Computed values

CdGeN2 (cadmium germanium nitride) [I-42d]; PBEsol; mean atomic volume 13.0 Å³/atom
Cd4HgS4Te [Imm2]; Stillinger-Weber (force field); mean atomic volume 26.5 Å³/atom
SiS2 (silicon(IV) sulfide) [Ibam], under an applied pressure of 6 GPa; SCAN+rVV10; mean atomic volume 19.7 Å³/atom [experimental value: SiS2 (I-42d) at ambient pressure: volume 21.34 Å³/atom (diffraction)]
BaSrNb2O6 [Fm-3m], under an applied pressure of 2.5 GPa; r²SCAN; mean atomic volume 13.3 Å³/atom